Computed values

compound, space group, system, functional, remark, result, measured
rhombohedral PtNi₆, R3̄, -, N12, -, mean density of states in a window of roughly ±0.4 eV centred on E_F 1.561 states/eV per atom; spin polarisation of the electronic states near the Fermi level -55.35 %; maximum atom-resolved spin moment 0.593 Bohr magnetons, -
platinum, -, "(111) slab, film 9.0 angstroms in thickness", HSE06, doubtful: it includes the strain energy of another functional's geometry, surface energy σ 1.6 J/m², Pt (Fm-3m): mean surface energy 2.28 J/m² (polycrystal)
tetragonal ZrPd₄Zn₅, P4/mmm, -, MACE-MPA-0 (machine-learned potential), -, lowest zone-center optical phonon frequency (negative if imaginary) 53.54 cm⁻¹, -
tetragonal MgScHfFe, P4mm, -, PBEsol, -, K_0 76 GPa, -
monoclinic Zr₃Nb₄N₇, Cm, "neutral Zr vacancy (V_Zr) (site 2 of 3), 42-atom cell, μ_i = μ_i(pure element)", r2SCAN, -, E_f 2.3 eV, -
triclinic Zr₇As₄, P1̄, "P atom occupying an As lattice site (P_As) (site 4 of 4), substitution level 1/16", HSE06, -, substitution energy -0.4 eV, -
rhombohedral CaAu₃Al₇, R3̄c, "neutral Al vacancy (V_Al) (9-fold site), 44-atom cell, μ_i = μ_i(pure element)", PBEsol, -, E_f 2.1 eV, -
orthorhombic SrV₃O₇, Pmmn, "Cl atom occupying an O lattice site (Cl_O) (2-fold site), Cl doping level: 7.14%", PBEsol, "doubtful: the moment doesn't fit the electron count, so bands are partly filled on this k-mesh", net spin magnetic moment per cell 6.5 Bohr magnetons; maximum atom-resolved spin moment 1.498 Bohr magnetons, -
monoclinic Hf₂TiSnS₈, C2/m, "sheet, 2L", r2SCAN+D3(BJ), -, average nearest-neighbor distance 2.486 Å; vertical distance between the top and bottom atoms 9.033 Å; average spacing between neighboring layers 5.899 Å, -
orthorhombic LaPtSi₂, Cmcm, -, BLYP, doubtful: it includes the strain energy of another functional's geometry, enthalpy of formation -0.9 eV per atom, -
cubic Ti₂Ni, Fd3̄m, "Ag atom occupying a Ti lattice site (Ag_Ti) (6-fold site), substitution level 1/16", HSE06, -, substitution energy 1.9 eV, -
trigonal silver aluminum sulfide, P3m1, "Na atom occupying an Ag lattice site (Na_Ag), Na doping level: 25%", PBEsol, -, computed largest energy gap near the Fermi level 1.842 eV; computed gap between the highest occupied and lowest unoccupied levels 1.842 eV, "undoped AgAlS2 (I-42d): band gap 3.13 eV (single crystal, room-temperature gap)"
aluminum arsenide, -, "Bi atom occupying an As lattice site (Bi_As), substitution level 1/27", r2SCAN+D3(BJ)-ATM, -, substitution energy 1.8 eV, -
tetragonal ScZrZn₂, P4/mmm, "(110) slab, film 4.6 angstroms in thickness", BLYP, -, surface energy σ 1.3 J/m², -
enargite-type Cu₃SbS₄, -, "Na atom occupying a Sb lattice site (Na_Sb), substitution level 1/4", optB88-vdW, -, mean density of states in a window of roughly ±0.4 eV centred on E_F 0.514 states/eV per atom, -
Ti2CoIr3, Pmn21, -, r2SCAN, -, computed band gap E_g 0.0 eV, -
monoclinic KTlS, P2₁/m, "(100) slab, film 5.6 angstroms in thickness", HSE06, -, IP 3.9 eV, -
tetragonal TiRu₅Si₄, P4/mmm, "(101) slab, film 5.8 angstroms in thickness", PBEsol, -, mean density of states in a window of roughly ±0.2 eV centred on E_F 0.702 states/eV per atom, -
half-Heusler TiCoAs, -, -, SevenNet-l3i5+D3(BJ) (machine-learned potential), -, isotropic aggregate V_P 5.416 km s⁻¹; transverse acoustic velocity v_T in polycrystalline form 2.708 km s⁻¹; Debye temperature derived from elastic moduli 371.9 K, -
orthorhombic TiCoGe, Pnma, -, PBEsol, -, enthalpy of formation -0.7 eV per atom, -
ZrTaIr2, P4/mmm, "(110) surface, 4.2 Å film", HSE12s, -, mean density of states in a window of roughly ±0.2 eV centred on E_F 0.707 states/eV per atom, -
monoclinic ZrWMoN₂, Cc, "neutral interstitial B (Bᵢ), 30-atom supercell", HSE06, -, mean density of states in a window of roughly ±0.4 eV centred on E_F 0.283 states/eV per atom, -
rock-salt titanium carbide, Fm3̄m, "La atom occupying a Ti lattice site (La_Ti), substitution level 1/16", PBEsol, -, substitution energy 6.8 eV, -
A15 V3Sb, Pm-3n, "Bi substituting for Sb, 1 in 8", PBEsol, -, mean density of states in a window of roughly ±0.4 eV centred on E_F 0.830 states/eV per atom, -